crystal & space group & method & result & expt. \\
\hline
hexagonal Y$_{11}$La & #191 & DFT (r2SCAN) & modulus of elasticity in shear 21.5 GPa; Young modulus 54.0 GPa; lateral contraction ratio ν 0.26; density 4.54 g cm⁻³; inverse volume compressibility 36.9 GPa; universal anisotropy index A^U 0.26 & - \\
monoclinic Mg$_{2}$VO$_{7}$P & #8 & DFT (r2SCAN) & n(V 3d) per atom summed over filled states 2.9; occupied V 3d band centre relative to the VBM -3.23 eV; n(P 3p) per atom summed over filled states 1.0; occupied P 3p band centre relative to the VBM -4.97 eV; n(O 2p) per atom summed over filled states 5.1; occupied O 2p band centre relative to the VBM -2.35 eV & - \\
Ba6Bi2AsN & P21/c & r2SCAN+rVV10 & average volume per atom 39 Å³ per atom & - \\
monoclinic V$_{2}$Co$_{2}$O$_{7}$ & #12 & r2SCAN+U shifted to the HSE06 gap & refractive index n along [100] at λ = 589 nm 2.41; RI (λ = 589 nm, ⊥ ab plane) 2.51; real part of the refractive index for E ∥ b at 589 nm 2.52 & - \\
monoclinic HgLaO$_{2}$Br & #11 & DFT (r2SCAN) & average partial charge on lanthanum by Bader partitioning 2.17 e; average partial charge on mercury by Bader partitioning 0.89 e; average partial charge on oxygen by Bader partitioning -1.18 e; average partial charge on bromine by Bader partitioning -0.70 e & - \\
rhombohedral TiAl$_{2}$MgO$_{6}$ & #146 & r2SCAN with spin–orbit coupling & spin splitting ΔE$_{VB}$ 24 meV; conduction-band spin splitting 7 meV & - \\
monoclinic HfO$_{2}$ & #12 & DFT (r2SCAN) & nearest-neighbour bond length d(Hf–O) 2.04 Å & - \\
monoclinic Ba$_{2}$Sc$_{2}$B$_{4}$O$_{11}$ & #15 & DFT (r2SCAN) & conduction-band effective mass along c 0.77 m_0; m$_{e}$* (⊥ bc) 9.6 m_0; electron effective mass along b 23 m_0 & - \\
monoclinic ZrMgS$_{3}$ & #11 & DFT (r2SCAN) & unsigned quadrupole coupling constant (QCC) of Zr 12.0 MHz; max. NQR freq. (Zr) 3.58 MHz & - \\
monoclinic ZnPd$_{2}$Y$_{8}$ & #12 & DFT (r2SCAN) & formation energy per atom -0.4 eV/atom & - \\
cubic ReSi & #198 & DFT (r2SCAN) & bulk modulus B$_{0}$ 266 GPa & - \\
orthorhombic Rh$_{4}$ScGe$_{2}$ & #62 & DFT (r2SCAN) & n(Sc 3d) per atom summed over filled states 1.7; E$_{F}$-referenced center of mass of the occupied Sc 3d partial DOS -2.58 eV; n(Rh 4d) per atom summed over filled states 8.4; E$_{F}$-referenced center of mass of the occupied Rh 4d partial DOS -2.76 eV; n(Ge 4s) per atom summed over filled states 1.3; E$_{F}$-referenced center of mass of the occupied Ge 4s partial DOS -9.89 eV & - \\
orthorhombic IrTi & #63 & DFT (r2SCAN) & average volume per atom 15 Å³ per atom & IrTi (P4/mmm): volume = 14.74 Å³/atom (diffraction) \\
triclinic C$_{32}$H$_{40}$N$_{2}$O$_{4}$ & #1 & r2SCAN+rVV10 & energy offset between the first and second valence bands 0.22 eV & - \\
orthorhombic Al$_{3}$GaSr$_{4}$ & #25 & DFT (r2SCAN) & formation energy per atom -0.3 eV/atom & - \\
tetragonal TaBaO$_{2}$N & #99 & DFT (r2SCAN) & B/G 1.49; longitudinal sound velocity 5.36 km s⁻¹; v$_{t}$ 3.19 km s⁻¹; average elastic wave velocity v$_{m}$ 3.54 km s⁻¹; T$_{Debye}$ 434 K; minimum lattice thermal conductivity 1.1 W/(m·K) & - \\